Boltzmann equation in PET-MAD, on a structure that the potential relaxed and DFT didn't gives SrSiO3 [C2/c] (temperature: 300) an off-diagonal fraction κ_OD/κ_L at 300 K (phonon Boltzmann transport, MLFF) of 13.23 %, a 4-phonon scattering normalised by total scattering for heat-transporting modes at 300 K (phonon Boltzmann equation, MLFF) of 7.2 %, a phonon mean free path at 50% cumulative lattice thermal conductivity at 300 K (BTE, machine-learning potential) of 19.7 nm, a lattice thermal conductivity κ_a at 300 K (Boltzmann transport, ML potential) of 2.42 W m⁻¹ K⁻¹, a lattice thermal conductivity along the b axis at 300 K from the Boltzmann transport equation with a machine-learning potential of 2.42 W m⁻¹ K⁻¹ and a κ_L along c at 300 K (MLIP-BTE) of 2.68 W m⁻¹ K⁻¹.
Boltzmann equation in PET-MAD, on a structure that the potential relaxed and DFT didn't predicts that ZnTe [F-43m] (temperature: 300) has an off-diagonal fraction κ_OD/κ_L at 300 K (phonon Boltzmann transport, MLFF) of 1.00 %, a 4-phonon scattering normalised by total scattering for heat-transporting modes at 300 K (phonon Boltzmann equation, MLFF) of 24.0 %, a phonon mean free path at 50% cumulative lattice thermal conductivity at 300 K (BTE, machine-learning potential) of 728.0 nm, a lattice thermal conductivity κ_a at 300 K (Boltzmann transport, ML potential) of 27.99 W m⁻¹ K⁻¹, a lattice thermal conductivity along the b axis at 300 K from the Boltzmann transport equation with a machine-learning potential of 27.99 W m⁻¹ K⁻¹ and a κ_L along c at 300 K (MLIP-BTE) of 27.99 W m⁻¹ K⁻¹. Experimentally, it has a thermal conductivity of 0.18 W/(cm K) (300 K, lattice part) and a thermal conductivity of 0.18 W/(cm K), or 18 W/(m K) (cubic, 300 K).
Boltzmann equation in PET-MAD, on a structure that the potential relaxed and DFT didn't gives CaTe3O8 [C2/c] (temperature: 300) an off-diagonal fraction κ_OD/κ_L at 300 K (phonon Boltzmann transport, MLFF) of 9.33 %, a 4-phonon scattering normalised by total scattering for heat-transporting modes at 300 K (phonon Boltzmann equation, MLFF) of 4.0 %, a phonon mean free path at 50% cumulative lattice thermal conductivity at 300 K (BTE, machine-learning potential) of 29.3 nm, a lattice thermal conductivity κ_a at 300 K (Boltzmann transport, ML potential) of 3.84 W m⁻¹ K⁻¹, a lattice thermal conductivity along the b axis at 300 K from the Boltzmann transport equation with a machine-learning potential of 2.68 W m⁻¹ K⁻¹ and a κ_L along c at 300 K (MLIP-BTE) of 4.85 W m⁻¹ K⁻¹.
Boltzmann equation in PET-MAD, on a structure that the potential relaxed and DFT didn't predicts that LiLaCl4 [I41/a] (temperature: 300) has an off-diagonal fraction κ_OD/κ_L at 300 K (phonon Boltzmann transport, MLFF) of 15.00 %, a 4-phonon scattering normalised by total scattering for heat-transporting modes at 300 K (phonon Boltzmann equation, MLFF) of 10.0 %, a phonon mean free path at 50% cumulative lattice thermal conductivity at 300 K (BTE, machine-learning potential) of 20.7 nm, a lattice thermal conductivity κ_a at 300 K (Boltzmann transport, ML potential) of 1.28 W m⁻¹ K⁻¹, a lattice thermal conductivity along the b axis at 300 K from the Boltzmann transport equation with a machine-learning potential of 1.28 W m⁻¹ K⁻¹ and a κ_L along c at 300 K (MLIP-BTE) of 1.50 W m⁻¹ K⁻¹.
Boltzmann equation in PET-MAD, on a structure that the potential relaxed and DFT didn't gives Al2SiO5 [Pnnm] (temperature: 300) an off-diagonal fraction κ_OD/κ_L at 300 K (phonon Boltzmann transport, MLFF) of 7.67 %, a 4-phonon scattering normalised by total scattering for heat-transporting modes at 300 K (phonon Boltzmann equation, MLFF) of 4.4 %, a phonon mean free path at 50% cumulative lattice thermal conductivity at 300 K (BTE, machine-learning potential) of 47.9 nm, a lattice thermal conductivity κ_a at 300 K (Boltzmann transport, ML potential) of 7.42 W m⁻¹ K⁻¹, a lattice thermal conductivity along the b axis at 300 K from the Boltzmann transport equation with a machine-learning potential of 13.07 W m⁻¹ K⁻¹ and a κ_L along c at 300 K (MLIP-BTE) of 11.14 W m⁻¹ K⁻¹. As measured, Al2SiO5 (Pnnm) has a thermal conductivity of 11 W/(m K) (andalusite, 273 K) and a thermal conductivity of 11 W/(m K) (andalusite, single crystal, 273 K, crystal orientation unknown).
Boltzmann equation in PET-MAD, on a structure that the potential relaxed and DFT didn't predicts that BaZrTe3 [Pnma] (temperature: 300, grain: 20) has an off-diagonal fraction κ_OD/κ_L at 300 K (phonon Boltzmann transport, MLFF) of 31.53 %, a 4-phonon scattering normalised by total scattering for heat-transporting modes at 300 K (phonon Boltzmann equation, MLFF) of 11.6 %, a phonon mean free path at 50% cumulative lattice thermal conductivity at 300 K (BTE, machine-learning potential) of 3.8 nm, a lattice thermal conductivity κ_a at 300 K (Boltzmann transport, ML potential) of 1.01 W m⁻¹ K⁻¹, a lattice thermal conductivity along the b axis at 300 K from the Boltzmann transport equation with a machine-learning potential of 1.18 W m⁻¹ K⁻¹ and a κ_L along c at 300 K (MLIP-BTE) of 0.80 W m⁻¹ K⁻¹.
Boltzmann equation in PET-OMat, on a structure that the potential relaxed and DFT didn't gives FeBO3 [R-3c] (temperature: 300) an off-diagonal fraction κ_OD/κ_L at 300 K (phonon Boltzmann transport, MLFF) of 2.29 %, a 4-phonon scattering normalised by total scattering for heat-transporting modes at 300 K (phonon Boltzmann equation, MLFF) of 3.8 %, a phonon mean free path at 50% cumulative lattice thermal conductivity at 300 K (BTE, machine-learning potential) of 30.3 nm, a lattice thermal conductivity κ_a at 300 K (Boltzmann transport, ML potential) of 15.90 W m⁻¹ K⁻¹, a lattice thermal conductivity along the b axis at 300 K from the Boltzmann transport equation with a machine-learning potential of 15.90 W m⁻¹ K⁻¹ and a κ_L along c at 300 K (MLIP-BTE) of 16.76 W m⁻¹ K⁻¹.
Boltzmann equation in PET-MAD, on a structure that the potential relaxed and DFT didn't predicts that Ge2SiSb3 [C2/m] (temperature: 300) has an off-diagonal fraction κ_OD/κ_L at 300 K (phonon Boltzmann transport, MLFF) of 0.00 %, a 4-phonon scattering normalised by total scattering for heat-transporting modes at 300 K (phonon Boltzmann equation, MLFF) of 8.0 %, a phonon mean free path at 50% cumulative lattice thermal conductivity at 300 K (BTE, machine-learning potential) of 115.3 nm, a lattice thermal conductivity κ_a at 300 K (Boltzmann transport, ML potential) of 2.67 W m⁻¹ K⁻¹, a lattice thermal conductivity along the b axis at 300 K from the Boltzmann transport equation with a machine-learning potential of 21.59 W m⁻¹ K⁻¹ and a κ_L along c at 300 K (MLIP-BTE) of 4.36 W m⁻¹ K⁻¹.
Boltzmann equation in PET-MAD, on a structure that the potential relaxed and DFT didn't predicts that CdIn2Te4 [I-4] (temperature: 300) has an off-diagonal fraction κ_OD/κ_L at 300 K (phonon Boltzmann transport, MLFF) of 1.45 %, a 4-phonon scattering normalised by total scattering for heat-transporting modes at 300 K (phonon Boltzmann equation, MLFF) of 11.6 %, a phonon mean free path at 50% cumulative lattice thermal conductivity at 300 K (BTE, machine-learning potential) of 69.3 nm, a lattice thermal conductivity κ_a at 300 K (Boltzmann transport, ML potential) of 2.66 W m⁻¹ K⁻¹, a lattice thermal conductivity along the b axis at 300 K from the Boltzmann transport equation with a machine-learning potential of 2.66 W m⁻¹ K⁻¹ and a κ_L along c at 300 K (MLIP-BTE) of 3.26 W m⁻¹ K⁻¹. Experimentally, it has a thermal conductivity of 1.2 W/(m K) (300 K).
Boltzmann equation in PET-MAD, on a structure that the potential relaxed and DFT didn't predicts that AgIn2PS2 [I-4m2] (temperature: 300) has an off-diagonal fraction κ_OD/κ_L at 300 K (phonon Boltzmann transport, MLFF) of 6.84 %, a 4-phonon scattering normalised by total scattering for heat-transporting modes at 300 K (phonon Boltzmann equation, MLFF) of 32.7 %, a phonon mean free path at 50% cumulative lattice thermal conductivity at 300 K (BTE, machine-learning potential) of 7.0 nm, a lattice thermal conductivity κ_a at 300 K (Boltzmann transport, ML potential) of 1.61 W m⁻¹ K⁻¹, a lattice thermal conductivity along the b axis at 300 K from the Boltzmann transport equation with a machine-learning potential of 1.61 W m⁻¹ K⁻¹ and a κ_L along c at 300 K (MLIP-BTE) of 0.61 W m⁻¹ K⁻¹.
Boltzmann equation in PET-MAD, on a structure that the potential relaxed and DFT didn't gives stannite Cu2MgSnS4 (temperature: 300, grain: 20) an off-diagonal fraction κ_OD/κ_L at 300 K (phonon Boltzmann transport, MLFF) of 3.44 %, a 4-phonon scattering normalised by total scattering for heat-transporting modes at 300 K (phonon Boltzmann equation, MLFF) of 19.1 %, a phonon mean free path at 50% cumulative lattice thermal conductivity at 300 K (BTE, machine-learning potential) of 113.3 nm, a lattice thermal conductivity κ_a at 300 K (Boltzmann transport, ML potential) of 4.52 W m⁻¹ K⁻¹, a lattice thermal conductivity along the b axis at 300 K from the Boltzmann transport equation with a machine-learning potential of 4.52 W m⁻¹ K⁻¹ and a κ_L along c at 300 K (MLIP-BTE) of 4.72 W m⁻¹ K⁻¹.
Boltzmann equation in PET-MAD, on a structure that the potential relaxed and DFT didn't gives NaTiHAs2O8 [Pc] (temperature: 300) an off-diagonal fraction κ_OD/κ_L at 300 K (phonon Boltzmann transport, MLFF) of 38.00 %, a 4-phonon scattering normalised by total scattering for heat-transporting modes at 300 K (phonon Boltzmann equation, MLFF) of 18.0 %, a phonon mean free path at 50% cumulative lattice thermal conductivity at 300 K (BTE, machine-learning potential) of 5.1 nm, a lattice thermal conductivity κ_a at 300 K (Boltzmann transport, ML potential) of 2.65 W m⁻¹ K⁻¹, a lattice thermal conductivity along the b axis at 300 K from the Boltzmann transport equation with a machine-learning potential of 1.63 W m⁻¹ K⁻¹ and a κ_L along c at 300 K (MLIP-BTE) of 1.71 W m⁻¹ K⁻¹.
Boltzmann equation in PET-MAD, on a structure that the potential relaxed and DFT didn't gives MgCdTe2 [P-4m2] (temperature: 300) an off-diagonal fraction κ_OD/κ_L at 300 K (phonon Boltzmann transport, MLFF) of 0.64 %, a 4-phonon scattering normalised by total scattering for heat-transporting modes at 300 K (phonon Boltzmann equation, MLFF) of 22.5 %, a phonon mean free path at 50% cumulative lattice thermal conductivity at 300 K (BTE, machine-learning potential) of 108.5 nm, a lattice thermal conductivity κ_a at 300 K (Boltzmann transport, ML potential) of 6.16 W m⁻¹ K⁻¹, a lattice thermal conductivity along the b axis at 300 K from the Boltzmann transport equation with a machine-learning potential of 6.16 W m⁻¹ K⁻¹ and a κ_L along c at 300 K (MLIP-BTE) of 5.84 W m⁻¹ K⁻¹.
Boltzmann equation in PET-MAD, on a structure that the potential relaxed and DFT didn't gives In4Sb2S9 [P-3c1] (temperature: 300) an off-diagonal fraction κ_OD/κ_L at 300 K (phonon Boltzmann transport, MLFF) of 36.55 %, a 4-phonon scattering normalised by total scattering for heat-transporting modes at 300 K (phonon Boltzmann equation, MLFF) of 11.1 %, a phonon mean free path at 50% cumulative lattice thermal conductivity at 300 K (BTE, machine-learning potential) of 13.7 nm, a lattice thermal conductivity κ_a at 300 K (Boltzmann transport, ML potential) of 1.13 W m⁻¹ K⁻¹, a lattice thermal conductivity along the b axis at 300 K from the Boltzmann transport equation with a machine-learning potential of 1.13 W m⁻¹ K⁻¹ and a κ_L along c at 300 K (MLIP-BTE) of 1.58 W m⁻¹ K⁻¹.
Boltzmann equation in PET-MAD, on a structure that the potential relaxed and DFT didn't gives SiO2 [P42/mnm] (temperature: 300) an off-diagonal fraction κ_OD/κ_L at 300 K (phonon Boltzmann transport, MLFF) of 0.48 %, a 4-phonon scattering normalised by total scattering for heat-transporting modes at 300 K (phonon Boltzmann equation, MLFF) of 2.9 %, a phonon mean free path at 50% cumulative lattice thermal conductivity at 300 K (BTE, machine-learning potential) of 43.7 nm, a lattice thermal conductivity κ_a at 300 K (Boltzmann transport, ML potential) of 59.38 W m⁻¹ K⁻¹, a lattice thermal conductivity along the b axis at 300 K from the Boltzmann transport equation with a machine-learning potential of 59.38 W m⁻¹ K⁻¹ and a κ_L along c at 300 K (MLIP-BTE) of 105.02 W m⁻¹ K⁻¹. In experiments on it, the thermal conductivity is 80 W/(m K) (single crystal, 295 K, time-domain thermoreflectance).
Boltzmann equation in PET-OMAD, on a structure that the potential relaxed and DFT didn't predicts that Ag2BeSiTe4 [I-4] (temperature: 300) has an off-diagonal fraction κ_OD/κ_L at 300 K (phonon Boltzmann transport, MLFF) of 4.72 %, a 4-phonon scattering normalised by total scattering for heat-transporting modes at 300 K (phonon Boltzmann equation, MLFF) of 23.0 %, a phonon mean free path at 50% cumulative lattice thermal conductivity at 300 K (BTE, machine-learning potential) of 41.2 nm, a lattice thermal conductivity κ_a at 300 K (Boltzmann transport, ML potential) of 1.85 W m⁻¹ K⁻¹, a lattice thermal conductivity along the b axis at 300 K from the Boltzmann transport equation with a machine-learning potential of 1.85 W m⁻¹ K⁻¹ and a κ_L along c at 300 K (MLIP-BTE) of 1.66 W m⁻¹ K⁻¹.